Calculated properties

Hf2CP (space group P-3m1)
functional: DFT (PBEsol)
remark: without LO-TO splitting
top optical phonon: 538 cm-1

TiF2 (titanium difluoride) (space group Fm-3m)
functional: DFT (PBEsol)
lowest optical phonon at the zone centre (negative if imaginary): 314.7 cm⁻¹

Rh2LaB2C (space group I4/mmm), on the lattice of LaNi2B2C
functional: TPSS
density of states within about 0.2 eV of the Fermi level: 0.328 states/eV per atom

rock-salt strontium sulfide, +4.5% shear strain between [001] and [110]
functional: PBEsol on HSE06 bands + SOC
electron mobility at 300 K (mean over directions): 56.25 cm²/(V s)

IrNb3 (space group Pm-3n)
functional: DFT (PBEsol)
phonon-limited resistivity at 300 K: 39.4 μΩ cm

c-boron arsenide, +2.4% biaxial strain in the (111) plane, other dimensions held
functional: PBE+D2
mean electron mass: 0.31 m_e

rock-salt ScN (space group Fm-3m), +2% uniaxial strain along [001], other dimensions held
functional: DFT (PBE)
density of states within about 0.2 eV of the Fermi level: 0.018 states/eV per atom
energy relative to the unstrained cell: 4.773 meV/atom
uniaxial stress, positive in tension: 6.972 GPa

Pt (platinum), at 5 GPa
functional: DFT (PBEsol)
density of states within about 0.2 eV of the Fermi level: 1.720 states/eV per atom
mean Fermi velocity: 4.484 10⁵ m/s
Drude plasma energy (mean over directions): 9.049 eV
resistivity times mean free path, ρλ (mean over directions): 3.406 10⁻¹⁶ Ω m²
expt.: Pt (Fm-3m) at ambient pressure: plasma energy = 5.15 eV (Drude fit by eye to infrared optical constants)

TiNb2CN2 (space group P-6m2)
functional: DFT (PBEsol)
resistivity times mean free path, ρλ (in the basal plane): 8.198 10⁻¹⁶ Ω m²
resistivity times mean free path, ρλ (along c): 12.43 10⁻¹⁶ Ω m²
Poisson's ratio (Hill average): 0.263
longitudinal speed of sound in a polycrystal: 8.504 km/s
transverse speed of sound in a polycrystal: 4.825 km/s
elastic Debye temperature: 729.3 K

GaAs (gallium arsenide), at 8 GPa
functional: HSE06@PBE
theoretical smallest direct gap: 2.094 eV
expt.: GaAs (zincblende, F-43m) at ambient pressure: band gap = 1.43 eV

B2 LaMg, +2% uniaxial strain along [001]
functional: DFT (PBEsol)
remark: without LO-TO splitting
top optical phonon: 203 cm-1

Al2CuRh (space group P4/mmm)
functional: DFT (PBEsol)
bulk modulus: 167 GPa

CuIr (space group P-6m2)
functional: DFT (PBEsol)
resistivity times mean free path, ρλ (mean over directions): 6.413 10⁻¹⁶ Ω m²
resistivity times mean free path, ρλ (in the basal plane): 5.922 10⁻¹⁶ Ω m²
resistivity times mean free path, ρλ (along c): 7.689 10⁻¹⁶ Ω m²
Poisson's ratio (Hill average): 0.336
longitudinal speed of sound in a polycrystal: 4.945 km/s
transverse speed of sound in a polycrystal: 2.458 km/s

MgGeN2 (magnesium germanium nitride) (space group P3m1), +1.5% biaxial strain in the (0001) plane
functional: SevenNet-l3i5 (machine-learned potential)
volume: 12.6 Å³/atom

alpha-zinc thioaluminate
functional: PBEsol+D3
theoretical band gap: 2.35 eV
expt.: band gap = 3.5 eV (single crystal, 300 K, optical absorption edge)

rock-salt zinc oxide (space group Fm-3m), at 12 GPa
functional: WC
hole mass (harmonic mean over directions): 0.739 m_e
expt.: ZnO (wurtzite, P63mc) at ambient pressure: hole mass = 0.59 m_e

AlInScN3 (space group P3m1)
functional: PET-OMat-S (machine-learned potential)
bulk modulus: 192 GPa

3R-tungsten diselenide
functional: vdW-DF2
theoretical smallest direct gap: 1.250 eV
expt.: WSe2 (2H, P63/mmc): smallest direct gap = 1.78 eV (single crystal, 117 K, A exciton series limit, n = 2 to 5, thickness above 200 nm, exciton absorption series)

TaV2CN2 (space group P3m1)
functional: PET-MAD-S 1.6 (machine-learned potential)
shear modulus (Hill average): 225.1 GPa
Young's modulus (Hill average): 536.8 GPa
elastic constant C11: 585.5 GPa
elastic constant C12: 125.6 GPa
elastic constant C13: 112.0 GPa
elastic constant C33: 759.8 GPa

LiI (lithium iodide) (space group Fm-3m), -1% uniaxial strain along [001]
functional: PBE0
theoretical smallest direct gap: 6.150 eV
expt.: unstrained LiI (Fm-3m): band gap = 5.9 eV

B19 IrMo
functional: r2SCAN meta-GGA
density of states within about 0.2 eV of the Fermi level: 0.654 states/eV per atom
mean Fermi velocity: 5.912 10⁵ m/s
Drude plasma energy (mean over directions): 6.993 eV
resistivity times mean free path, ρλ (mean over directions): 6.776 10⁻¹⁶ Ω m²

CuCaP (space group P63/mmc)
functional: rSCAN
remark: doubtful
density of states within about 0.2 eV of the Fermi level: 0.048 states/eV per atom

K4CdSb2 (space group R-3m)
functional: PET-MAD-S 1.6 (machine-learned potential)
volume: 44.9 Å³/atom

NbWSi4 (space group P4/mmm)
functional: r2SCAN meta-GGA
lowest optical phonon at the zone centre (negative if imaginary): 168.8 cm⁻¹